Computed values

| Compound | Space group | Theory | Volume [Å³/atom] | lab value |
|---|---|---|---|---|
| VRe | Pm-3m | r2SCAN meta-GGA | 13.8 | - |
| NiPdO2 | Pmmm | HSE06 hybrid DFT | 11.1 | - |
| V2Cr2C3 | Cmcm, no. 63 | r2SCAN meta-GGA | 9.4 | - |
| In3SnO6 | Ia-3, no. 206 | r2SCAN meta-GGA | 13.4 | - |
| RaMoO4 | P21/c, no. 14 | r2SCAN+U | 16.0 | - |
| MgIr8Al7 | R-3m, no. 166 | r2SCAN meta-GGA | 13.5 | - |
| OsAlP | Aea2, no. 41 | r2SCAN+rVV10 | 14.3 | - |
| W5O12F2 | Cmmm, no. 65 | r2SCAN meta-GGA | 13.9 | - |
| Mg5Ga3 | I4/mcm | r2SCAN meta-GGA | 19.7 | - |
| cubic perovskite BaSiO3 | Pm-3m, no. 221 | r2SCAN0 | 10.7 | - |
| HfSnS3 | Pnma | r2SCAN+rVV10 | 23.7 | volume 23.42 Å³/atom (diffraction) |
| K2AgInP2 | Ibam, no. 72 | r2SCAN+rVV10 | 24.9 | - |